Compound  Symmetry  System  Method  Result  experiment
Bi₃Zr₄  I4̄3d, No. 220  -  DFT (r2SCAN)  calculated energy gap 0.00 eV  -
CsSr2Sb  Fm-3m  -  r2SCAN+rVV10  ρ 4.92 g/cm³; formation energy with respect to competing phases 481 meV/atom; cohesive energy 2.20 eV atom⁻¹; density of states at the Fermi level 0.86 per eV per atom  -
Si₇H₁₀  R3, No. 146  -  DFT (r2SCAN)  volume per atom 17.8 Å³/atom  -
NbTiSrKO₆  Pmn2₁, No. 31  -  DFT (r2SCAN)  ΔEf -3.11 eV atom⁻¹  -
Rb2MnTe2  Ibam  -  DFT (r2SCAN)  maximum on-site magnetic moment 4.33 μ_B; volume magnetization μ0M 0.00 T; ferromagnetic stabilization energy relative to the lowest competing magnetic order -103 meV per magnetic atom  -
LiBiO3  Pnna  -  DFT (r2SCAN)  ΔEf -1.33 eV atom⁻¹  -
In₂LiCsBr₆  F4̄3m, No. 216  -  DFT (r2SCAN)  ρ 4.46 g/cm³; formation energy with respect to competing phases 44 meV/atom; cohesive energy 2.82 eV atom⁻¹  -
Co₃UB₂  P6/mmm, No. 191  -  DFT-PBE  magnetic moment 0.25 μB/atom  -
CsBrF₄  I4/mcm, No. 140  -  DFT-PBE  magnetic moment 0.00 μB/atom  -
CoCl₂  P2₁/c, No. 14  -  DFT-PBE  ΔEf -0.43 eV atom⁻¹  CoCl2 (R-3m): formation enthalpy -76.9 kcal/mol (298 K)
CrNa₄O₂F₃  P2₁/m, No. 11  -  r2SCAN+rVV10  maximum on-site magnetic moment 2.39 μ_B; volume magnetization μ0M 0.00 T; ferromagnetic stabilization energy relative to the lowest competing magnetic order -12 meV per magnetic atom  -
WTi₃C  Pm3̄m, No. 221  -  DFT (r2SCAN)  ΔEf -0.25 eV atom⁻¹  -
KNaCu2O4  Pmmn  -  r2SCAN+rVV10  magnetic moment 0.00 μB/atom  -
BiCdLaO  P4/nmm, No. 129  -  DFT-PBE  magnetic moment 0.00 μB/atom  -
Cr₄B₆O₁₅  R3, No. 146  -  r2SCAN+U  calculated Eg^dir 3.65 eV  -
SrCO3  P21/m  -  DFT (r2SCAN)  ΔEf -2.45 eV atom⁻¹  SrCO3 (Pnma): formation enthalpy -1220.1 kJ/mol (298 K)
B1 PbS  -  -  r2SCAN+rVV10  ΔEf -0.67 eV atom⁻¹  formation enthalpy -100.4 kJ/mol (298 K)
AlMnLi₂Te₄  I4̄, No. 82  -  DFT-PBE  magnetic moment 0.50 μB/atom  -
AgPd₄Gd  F4̄3m, No. 216  -  DFT (r2SCAN)  maximum on-site magnetic moment 7.09 μ_B; volume magnetization μ0M 0.79 T; magnitude of the spin polarisation of the Fermi-level density of states 27 %; ferromagnetic stabilization energy relative to the lowest competing magnetic order 3 meV per magnetic atom  -
TlCl2  R3m  -  r2SCAN+rVV10  volume per atom 39.6 Å³/atom  -
Tm₂Ba₃S₆  R3̄c, No. 167  -  DFT (r2SCAN)  r2SCAN electronic dielectric constant 5.15  -
Lu₄C₃  Pm3̄m, No. 221  -  DFT (r2SCAN)  magnetic moment 0.00 μB/atom  -
Pt₅MnAs  P4/mmm, No. 123  -  DFT (r2SCAN)  magnetic moment 0.68 μB/atom  saturation moment per atom 0.5059 μB (tetragonal MgPt5As-type, powder, 1.8 K, field-dependent magnetisation)
Cs2CoF5  P4/mmm  element: Co  PBEsol+U+V  mean U_LR 5.53 eV; linear-response inter-site V averaged over the ligands 1.31 eV; d character of the VBM (PBEsol+U+V) 20 %  -